DFT results

According to GGA-PBE, CoCO3 (R-3c, rhombohedral) (remark: in its own antiferromagnetic order) has a net magnetic moment μ of 0.00 μ_B/atom. According to rVV10, zinc-blende GaAs (F-43m) has a zone-centre transverse optical phonon frequency of 247 cm^-1. In the lab, it shows a zone-centre TO phonon of 268.7 cm⁻¹. According to r2SCAN+rVV10, fluorite CdF2 (Fm-3m, cubic) has a maximum phonon frequency at Γ with the non-analytical term correction of 394 cm^-1 and a longitudinal optical phonon frequency at the Γ point of 394 cm^-1. Experimentally, it has a zone-centre LO phonon of 404 cm⁻¹ (fluorite, 298 K). At the BLYP level, yellow-phase CsSnI3 (Pnma, orthorhombic) shows a ΔH_f of -1.00 eV atom⁻¹. According to rVV10, β-FeB (Pnma, orthorhombic) has a spin contribution to the Fe magnetic moment of 1.18 μB. Measurements on it find an ordered moment of 1.1 μB (for Fe, 4 K, magnetisation). At the HSE06+D3 level, delta-MoN (P63mc, hexagonal) shows an average volume per atom of 9.6 A^3/atom. Experiment gives it a volume of 10.01 Å³/atom (diffraction). At the r2SCANh level, CsCl-type TlBr (Pm-3m) shows a zone-centre transverse optical phonon frequency of 33.0 cm^-1. In the lab, it shows a zone-centre TO phonon of 43 cm⁻¹ (infrared reflectivity oscillator fit). According to LAK, NbCo3 (P63mc, hexagonal) has a unit cell dimension a of 4.860 angstrom and a unit cell dimension c of 15.871 angstrom.